{"formula": "NaLiReI6", "sg": "P312", "xc": "BEEF-vdW", "remark": "not the ground state", "computed bandgap [eV]": 0.69}
{"formula": "Ba2Mg2Au2SiGe3", "sg": "C2", "xc": "OFR2", "computed bandgap [eV]": 0.00}
{"formula": "In2Te", "case": "(110) film, about 12 Å thick, with Tl for the outermost In", "xc": "HSE06", "computed bandgap [eV]": 0.00}
{"formula": "Ni2Cr", "sg": "No. 139", "case": "(001) face, 21.3-Å-thick slab", "xc": "r²SCAN", "computed bandgap [eV]": 0.00}
{"formula": "SnTaTi", "case": "(001) surface slab, approximately 7 Å thick, with Al on the outermost Sn sites", "xc": "HISS", "computed bandgap [eV]": 0.00}
{"formula": "Ta3NbRu5Co", "sg": "Cm", "xc": "HSE06", "computed bandgap [eV]": 0.00}
{"formula": "FeHfP", "sg": "No. 62", "case": "(100) face, 9.3-Å-thick slab", "xc": "PBEsol+DMFT", "computed bandgap [eV]": 0.00}
{"formula": "CdVO3", "sg": "Pnma", "case": "(100) surface, 21.4 Å film", "xc": "HSE06", "computed bandgap [eV]": 2.49}
{"formula": "GaAgSTe", "sg": "No. 9", "case": "(010) face, 12.7-Å-thick slab", "xc": "HSE06", "computed bandgap [eV]": 2.17}
{"formula": "AuBa3", "case": "(11-20) surface slab, approximately 14 Å thick, with Pd on the outermost Au sites", "xc": "r²SCAN", "computed bandgap [eV]": 0.00}
{"formula": "InNi2U2", "sg": "No. 127", "case": "(100) face, 11.2-Å-thick slab", "xc": "LDA", "remark": "doubtful", "computed bandgap [eV]": 0.00}
{"formula": "CuRhYLa", "sg": "No. 216", "xc": "HSE06", "computed bandgap [eV]": 0.00}
{"formula": "Y2Sc2CSn2", "sg": "No. 139", "xc": "mTASK", "computed bandgap [eV]": 0.00}
{"formula": "Al5CuPtSr", "sg": "No. 44", "case": "(010) face, 10.9-Å-thick slab", "xc": "HSE06", "computed bandgap [eV]": 0.00}
{"formula": "Al4CoSc2Ge2", "sg": "No. 139", "xc": "HSE06", "computed bandgap [eV]": 0.00}
{"formula": "NbSeTe", "sg": "R3m", "case": "sheet, 2 layers", "xc": "r²SCAN+SOC", "computed bandgap [eV]": 0.00}
{"formula": "RbMgAgTe2", "case": "(100) film, about 9 Å thick", "xc": "PBEsol", "computed bandgap [eV]": 1.43}
{"formula": "CaCu4Zn2", "sg": "I4/mmm", "xc": "HSE12s", "computed bandgap [eV]": 0.00}
{"formula": "TlCs2Sb", "sg": "No. 11", "case": "(010) face, 7.1-Å-thick slab", "xc": "rSCAN", "computed bandgap [eV]": 0.51}
{"formula": "ScY3Ge8", "sg": "No. 21", "xc": "HSE06", "computed bandgap [eV]": 0.00}
{"formula": "M-yttrium orthotantalate", "case": "(110) face, 4.7-Å-thick slab", "experiment": "bulk YTaO4 (C2/c): optical gap 5.0 eV (single crystal, absorption edge from Tauc plots of polarized transmittance)", "xc": "HSE06", "computed bandgap [eV]": 5.80}
{"formula": "InSeF", "sg": "No. 12", "case": "free-standing 2D crystal, N = 2 layers", "xc": "LDA", "computed bandgap [eV]": 1.29}
{"formula": "YCuZn", "sg": "P-62m", "case": "(10-10) surface, 6.1 Å film", "xc": "r²SCAN+SOC", "computed bandgap [eV]": 0.00}
{"formula": "LaPbO2Cl", "sg": "P21/m", "case": "(001) surface, 15.8 Å film", "xc": "HSE06", "computed bandgap [eV]": 4.02}